In the lab, BiVO4 (Pbcn) at ambient pressure shows a volume of 13.51 Å³/atom (diffraction).
Q: What does MACE-MPA-0 (machine-learned potential) give for BiVO4 in P-1, No. 2 (at 5 GPa)?
A: The V/N is 12.3 Å^3/atom.